First-principles data

When Cu4BeZnGe2Se6Te2 (#6) is calculated with r2SCAN, the ΔH_f is -0.36 eV per atom.
When Zr4CoGa (#124) is calculated with PET-OMat-S (machine-learned potential), the lowest zone-centre optic mode frequency (negative when imaginary) is 81.87 cm-1.
We ran r2SCAN on PtIrGeSi (Pm) and found that its N(E) within ~0.2 eV of E_F is 0.139 states/eV per atom.
When RuCoO3 (R-3) is calculated with PBEsol (remark: doubtful: the average over energy may be far from the value at the Fermi level itself, and can even change the other way), the N(E) within ~0.2 eV of E_F is 0.624 states/eV per atom and the spin polarisation near the Fermi level is -30.51 %.
When monoclinic SrBiO3 (+3% equibiaxial strain in (010)) is calculated with r2SCAN, the calculated E_g (direct) is 1.341 eV.
When PdGeS (#29) ((010) plane strained biaxially by +1.5%, remaining dimensions unchanged) is calculated with PBEsol, the median energy of optical transitions is 2.038 eV, the ΔE vs. the undeformed cell is 6.808 meV per atom and the avg. in-plane stress (+ = tension) is 4.336 GPa.
When Ga2Al2NP3 (#8) (+1% equibiaxial strain in (100)) is calculated with PET-OMat-S (machine-learned potential), the ΔE vs. the undeformed cell is 2.281 meV per atom and the avg. in-plane stress (+ = tension) is 2.035 GPa.
When CrMnPt6 (#123) (+1% equibiaxial strain in (110)) is calculated with r2SCAN-L, the N(E) within ~0.2 eV of E_F is 1.146 states/eV per atom, the spin polarisation near the Fermi level is 41.44 % and the maximum atom-resolved spin moment is 3.957 Bohr magnetons.
We ran LAK on gamma-TiAl (P4/mmm) and found that its N(E) within ~0.2 eV of E_F is 0.763 states/eV per atom and its mean magnitude of the group velocity on the Fermi surface is 4.212 10⁵ m/s.
When CaGa4O7 (#15) (+1% strain applied along the [010] axis) is calculated with PBEsol (remark: doubtful), the harmonic average of the effective mass of holes over crystal directions is 1.693 m_0.
When Pb3S2Te (#164) (17% unlike-species pairs, P3m1 ordering) is calculated with r2SCAN, the ΔH_f is -0.60 eV per atom.
We ran HSE06 on anti-La2O3-type Mg3N2 and found that its calculated VBM–CBM gap is 2.84 eV. In experiments on Mg3N2 (Ia-3), the band gap is 2.8 eV.
We ran PBEsol+D3(BJ) on InAl3S4 (P63mc) (+3% biaxial strain in the (0001) plane, other dimensions held) and found that its calculated E_g (direct) is 1.647 eV.
We ran revTPSS on Ta3SnO8 (#3) and found that its N(E) within ~0.4 eV of E_F is 0.371 states/eV per atom.
We ran AM05 on Zn4HgO5 (#12) and found that its N(E) within ~0.2 eV of E_F is 0.151 states/eV per atom.
We ran MVS on Mo2Co3 (#166) and found that its N(E) within ~0.2 eV of E_F is 1.034 states/eV per atom, its spin polarisation near the Fermi level is -50.30 % and its maximum atom-resolved spin moment is 1.934 Bohr magnetons.
When Ru6Al5Pb (#65) is calculated with PBEsol, the N(E) within ~0.4 eV of E_F is 0.737 states/eV per atom.
When Bi2YS4Cl (#12) is calculated with r2SCAN, the distance from sulfur to the closest atom in its first coordination shell is 2.679 Å and the longest S–neighbour distance in the first coordination sphere is 2.736 Å.
When ZrTeS4 (#10) is calculated with rev-vdW-DF2, the K_0 is 34 GPa.
We ran PBEsol on BaMg2Au2 (I4/mmm) (+1.5% uniaxial strain along [001], other dimensions held) and found that its calculated VBM–CBM gap is 0.00 eV.
We ran TASK on CaNbVO6 (Cm) and found that its calculated E_g (direct) is 3.197 eV.
When MgPbSeTe (#25) is calculated with PBEsol (remark: doubtful: the gap is so narrow that the bands may be crossed or inverted), the calculated VBM–CBM gap is 0.11 eV.
We ran PBEsol on Mg4LaGa3 (#123) and found that its mean atomic volume is 22.1 A^3/atom.
When GaScO3 (#160) is calculated with MACE-MPA-0 (machine-learned potential), the mean atomic volume is 12.0 A^3/atom.